Calculated properties

B2 AlPd, ε_[111] = +1%, uniaxial by r2SCAN → volume per atom 14.3 Å3/atom
trigonal Al2Co8TaW (P3m1, trigonal) by EAM (force field) → volume per atom 13.2 Å3/atom
tetragonal neptunium antimonide (P4/mmm, tetragonal) by r2SCAN (remark: doubtful: it relaxed to a cell whose proportions differ from the given one's by over 8%) → volume per atom 27.8 Å3/atom [experimental value: NpSb (Fm-3m): volume = 30.58 Å³/atom (diffraction)]
tetragonal PbTi2BaO6 (P4/mmm, tetragonal) by PBEsol → volume per atom 12.3 Å3/atom
rhombohedral OsLiP2O6 (R3m, rhombohedral) by SevenNet-0 (machine-learned potential) → volume per atom 14.2 Å3/atom
V2CS (P63/mmc) by PET-MAD-S 1.6 (machine-learned potential) → volume per atom 11.4 Å3/atom
orthorhombic AgRb2P (Cmcm, orthorhombic) by PET-OMAD-S (machine-learned potential) → volume per atom 30.1 Å3/atom
rhombohedral AlCr2ScO6 (R3, rhombohedral) by HSE06 → volume per atom 9.8 Å3/atom